compound & symmetry & functional & bulk modulus [GPa] & experimental value \\
\hline
pyrite-type nickel disulfide & - & MS2 & 95 & bulk modulus = 109 GPa (vaesite, isothermal, linear P-V fit to 4 GPa, static compression) \\
CeSn$_3$ & Pm$\bar{3}$m, cubic & BEEF-vdW & 53 & bulk modulus = 55 GPa \\
manganese(II,III) oxide & I4$_1$/amd, tetragonal & AM05, Reuss's bound, as under hydrostatic pressure & 120 & bulk modulus = 134 GPa (tetragonal spinel, powder, high-pressure XRD) \\
cubic Laves phase yttrium dialuminide & - & rev-vdW-DF2 & 82 & bulk modulus = 80 GPa \\
Zr$_2$InC MAX phase & P6$_3$/mmc, hexagonal & revTPSS & 128 & bulk modulus = 127 GPa (211 MAX phase, hexagonal, powder, high-pressure XRD in DAC) \\
antigorite (Mg$_{48}$Si$_{34}$O$_{85}$(OH)$_{62}$) & - & LDA & 76 & - \\
CdSb & Pbca & RPBE & 33 & - \\
orthorhombic OsB2 & Pmmn & revTPSS & 335 & bulk modulus = 365 GPa (X-ray diffraction under pressure) \\